Computed values

LAK gives Pb3Ge2Sn (I-4m2) (remark: doubtful: it includes the strain energy of another functional's geometry) a ΔE_f of 0.2 eV atom⁻¹.
PBEsol predicts that Y6Si2PTe3 (C2/m) ((001) in-plane biaxial strain of +3%) has a mean density of states in a window of roughly ±0.4 eV centred on E_F of 0.260 states/eV per atom, a strain energy E_s of 17.01 meV atom⁻¹ and a mean biaxial stress (tension positive) of 3.395 GPa.
PBEsol gives Ba2Y2O5 (C2/m) a volume per atom of 17 Å³ per atom.
evGW@r2SCAN gives cinnabar-type HgSe a computed smallest valence-to-conduction band gap at the same k-point of 1.762 eV and a median of the energy distribution of optical transitions of 4.524 eV. Experimentally, HgSe (F-43m) has a band gap of 0.0 eV (zero-gap material).
HSE06 predicts that BaAu2Si (P63/mmc) (on the lattice of BaNi2Si) has a computed energy band gap of 0.0 eV.
evGW0@r2SCAN predicts that NaBaLaBr6 (P3) has a computed smallest valence-to-conduction band gap at the same k-point of 6.698 eV.
WC predicts that VRu8 (I4/mmm) has a computed energy band gap of 0.0 eV.
r2SCAN gives YCuS2 (C2/m) a speed of sound (shear waves, polycrystal) of 2.795 km/s and a θ_D from the mean sound velocity of 339.1 K.
PET-MAD-S 1.6 (machine-learned potential) gives Ba2SnTe3 (C2/c) (pressurized to 1.5 GPa) a volume per atom of 39 Å³ per atom.
r2SCAN gives Pd6Cu2B (Fm-3m) ((001) in-plane biaxial strain of +3%) a mean density of states in a window of roughly ±0.2 eV centred on E_F of 0.453 states/eV per atom and a mean biaxial stress (tension positive) of 2.776 GPa.
r2SCAN gives Pd2NiIn4 (R-3m) a crystallographic density D_x of 8.576 g cm⁻³, a mean NN distance of 2.656 Å, a lattice parameter a of 4.149 Å, a lattice parameter c of 28.48 Å and an In-site bond distance averaged over the first neighbor shell of 2.807 Å.
PBEsol gives wurtzite LiBr a computed energy band gap of 4.8 eV. Experimentally, LiBr (Fm-3m) has a band gap of 7.9 eV.
LDA gives Sc4Ag4Te7Se (R3m) a m_e* of 0.55 m₀.
HSE06 predicts that RhIn3 (Cmcm) has a mean density of states in a window of roughly ±0.2 eV centred on E_F of 0.262 states/eV per atom.
HSE06+D3 gives Sc2CI2 (P-3m1) a computed energy band gap of 0.7 eV.
LDA predicts that AgCuHgGeTe4 (Ama2) (remark: doubtful: it includes the strain energy of another functional's geometry) has a ΔE_f of 0.1 eV atom⁻¹.
r2SCAN predicts that ordered TiSi0.5Ge0.5 (Pmmm) ([001]–[100] shear strain: +1.5%) has a mean NN distance of 2.622 Å, a shortest Si nearest-neighbour distance of 2.622 Å and a longest center-to-vertex distance in the Si coordination polyhedron of 2.914 Å.
PET-OMat-S (machine-learned potential) gives D1a WNi4 (+2.4% uniaxial deformation along [110], cell otherwise fixed) a strain energy E_s of 6.513 meV atom⁻¹ and a uniaxial stress (tension positive) of 7.285 GPa.
MACE-MPA-0 (machine-learned potential) predicts that Ca2ScAgS4 (P2/m) (uniaxial strain ∥ [100]: +1.2%) has a volume per atom of 21 Å³ per atom.
TPSS predicts that K2NiF4-type Ca2GeO4 (uniaxial strain ∥ [110]: +1.5%) has a strain energy E_s of 1.520 meV atom⁻¹ and a uniaxial stress (tension positive) of 2.962 GPa.
r2SCAN predicts that WMo3Se8 (P-6m2) (-1% biaxial strain in the (0001) plane) has a m_e* of 0.52 m₀.
optB88-vdW gives TaCu3Al (Cmcm) a mean density of states in a window of roughly ±0.2 eV centred on E_F of 0.383 states/eV per atom.
r2SCAN gives FeNi7 (P-6m2) a volume per atom of 11 Å³ per atom.
r2SCAN gives Sr3Ni2O5 (Immm) a net spin moment of 0.1 μB per atom.
LDA gives V5RuSi2 (P-4m2) a mean density of states in a window of roughly ±0.2 eV centred on E_F of 0.531 states/eV per atom.
HSE06 gives AlPSSe3 (P1) a ΔE_f of -0.5 eV atom⁻¹.
PET-OMat-S (machine-learned potential) gives SnGe4Si7 (Cm) a θ_D from the mean sound velocity of 425.3 K.
HSE06 predicts that MgO (Pm-3m) (pressurized to 12 GPa) has a volume per atom of 8 Å³ per atom. In experiments on MgO (Fm-3m) at ambient pressure, the volume is 9.35 Å³/atom (300 K, diffraction).
HSE06 predicts that FeCo8 (I4/mmm) (uniaxial strain ∥ [110]: +2%) has a net spin moment of 2.0 μB per atom.
PET-OMat-S (machine-learned potential) gives Fe2CoMn3Ni2 (R3m) a ΔE_f of 0.0 eV atom⁻¹.
PBEsol gives Al3AuO6 (P-1) (pressurized to 2 GPa) a computed energy band gap of 1.7 eV.
r2SCAN gives Mg2GeSiO6 (Cc) a shortest Mg nearest-neighbour distance of 1.994 Å and a longest center-to-vertex distance in the Mg coordination polyhedron of 2.416 Å.